Calculated properties

Tl3PBr6 [Fm-3m]
functional: vdW-DF-cx
theoretical Eg: 0.17 eV

Ba2SrSO6 [Fm-3m]
functional: PBEsol
remark: doubtful
harmonic average of the effective mass of holes over crystal directions: 2.093 m_e

calcite-type gallium borate, +2.4% biaxial strain in the (0001) plane
functional: r2SCAN
volume per atom: 8.9 Å^3/atom
lab value: unstrained GaBO3 (R-3c): volume 8.53 Å³/atom (100 K, diffraction)

GeSiO4 [Cmmm], -1.6% uniaxial strain along [100]
functional: HSE06@PBE
theoretical Eg: 5.14 eV

W4Se7S [Cm], -2% biaxial strain in the (001) plane
functional: PBE+D3(BJ)
harmonic average of the effective mass of holes over crystal directions: 0.767 m_e
total energy per atom referenced to zero strain: 7.852 meV/atom
mean biaxial stress (tension positive): -3.318 GPa

Na2CrFeF6 [C2/m], -2% biaxial strain in the (001) plane
functional: PBE
volume per atom: 12.2 Å^3/atom

Ge3Si3N8 [C2], +1.6% uniaxial strain along [001]
functional: HSE03
theoretical Eg: 4.24 eV

Na2PdC2 [P-3m1]
functional: GLLB-SC
theoretical Eg^dir: 2.322 eV
lab value: smallest direct gap 2.09 eV (powder, diffuse reflectance)

ZnSnO3 [R32], started as R32
functional: SevenNet-l3i5 (machine-learned potential)
frequency of the lowest Γ-point optical mode (negative values denote imaginary frequencies): 80.33 1/cm

HgCdSeTe [R3m]
functional: LDA
volume per atom: 30.1 Å^3/atom

cadmium sulphide [P63/mmc]
functional: SevenNet-0 (machine-learned potential)
ΔE relative to the WZ phase: 163.0 meV/atom

AgSbI4 [P3m1]
functional: LDA
formation enthalpy: -0.46 eV per atom

Cd4Mg3SeTe6 [R3m]
functional: PBE
harmonic average of the effective mass of holes over crystal directions: 0.315 m_e

Sc2NF2Br [P-6m2]
functional: LDA
theoretical density: 4.419 g/cm³
average nearest-neighbor distance: 2.202 angstrom
lattice parameter along the a axis: 3.659 angstrom
cell length c: 14.38 angstrom
first-shell ⟨d⟩ at the Sc site: 2.126 angstrom

zinc-blende cadmium(II) oxide
functional: PBE0
theoretical Eg: 1.64 eV
lab value: CdO (Fm-3m): optical gap 2.5 eV

Al2PAs [P3m1]
functional: PBE+D3(BJ)-ATM
harmonic average of the effective mass of holes over crystal directions: 0.358 m_e